PBE gives hcp Cd (remark: doubtful) a density of states within about 0.2 eV of the Fermi level of 0.266 states/eV per atom.

r2SCAN predicts that ZrHf2C2N [P-3m1] has an energy of formation of -1.43 eV per atom.

PBEsol predicts that Al3Ti [Fmmm] has a density of states within about 0.4 eV of the Fermi level of 0.463 states/eV per atom, a shear modulus (Hill average) of 93.96 GPa, a Young's modulus (Hill average) of 220.2 GPa, a Poisson's ratio (Hill average) of 0.172, a longitudinal speed of sound in a polycrystal of 8.309 km/s and a transverse speed of sound in a polycrystal of 5.231 km/s. In the lab, Al3Ti (tI8, I4/mmm) shows a shear modulus of 93 GPa (polycrystal, average of single-crystal constants). In the lab, Al3Ti (I4/mmm) shows a Young's modulus of 220 GPa (nanoindentation) and a Poisson's ratio of 0.196 (ultrasonic pulse echo).

PET-OMAD-S (machine-learned potential) predicts that bcc Nb (at p = 6 GPa) has a bulk modulus of 168 GPa. Measurements on Nb (Im-3m) at ambient pressure find a bulk modulus of 163.78 GPa (298 K).

PBEsol gives hexagonal ZnTe [P63mc] a computed band gap of 1.31 eV. When ZnTe (P63mc) is measured, the band gap is 2.3 eV (nanostructure, micro-photoluminescence of single nanowires at room temperature).

PBEsol gives Hg4SeS3 [P-43m] a transverse speed of sound in a polycrystal of 1.398 km/s and an elastic Debye temperature of 157.9 K.

PBEsol gives B20 PtAl [P213] (at 5 GPa) a Poisson's ratio (Hill average) of 0.328, a longitudinal speed of sound in a polycrystal of 5.133 km/s, a transverse speed of sound in a polycrystal of 2.598 km/s and an elastic Debye temperature of 358.9 K.

r2SCAN predicts that Li2CaGeO4 [I-42m] (remark: doubtful: it includes the strain energy of another functional's geometry) has an energy of formation of -2.49 eV per atom.

HSE06@PBE predicts that BaMg2Sb2 [P-3m1] (at 4.5 GPa) has a computed band gap of 1.24 eV.

SCAN gives Al2Sr3Si2 [Immm] a density of states within about 0.2 eV of the Fermi level of 0.267 states/eV per atom.

MACE-MPA-0 (machine-learned potential) predicts that ZnLiGe [P63mc] has a volume of 16.7 Å³ per atom. In experiments on ZnLiGe (P-6m2), the volume is 16.49 Å³/atom (diffraction).

PBE+rVV10L gives berndtite (SnS2) [P-3m1] (-3% (0001) biaxial strain) a volume of 22.8 Å³ per atom.

PBE predicts that InSc2N3 [I-4m2] has a volume of 15.1 Å³ per atom.

Vashishta (force field) predicts that quartz (SiO2) [P3121] (+1.5% (0001) biaxial strain) has an energy relative to the unstrained cell of 1.304 meV/atom and a mean in-plane stress, positive in tension of 1.078 GPa.

PBEsol+D3(BJ) predicts that calcite CaCO3 has a computed smallest direct gap of 5.112 eV.

LDA gives MgHgS2 [P-4m2] (+2% biaxial strain in the (001) plane, other dimensions held) a computed smallest direct gap of 0.964 eV.